DFT results

When rhombohedral ordered W0.5Mo0.5O3 (R3) is calculated with DFT-r2SCAN, the crystallographic density Dx is 5.79 g/cm3, the decomposition energy ΔEd (compound minus competing phases) is 19 meV per atom and the crystal binding energy relative to isolated atoms is 6.00 eV/atom.
When trigonal NaGdF4 (P3) is calculated with DFT-PBE, the formation energy is -3.63 eV/atom. As measured, NaGdF4 (alloy, P-6) has a formation enthalpy of -2306 kJ/mol (298 K, oxide melt solution calorimetry).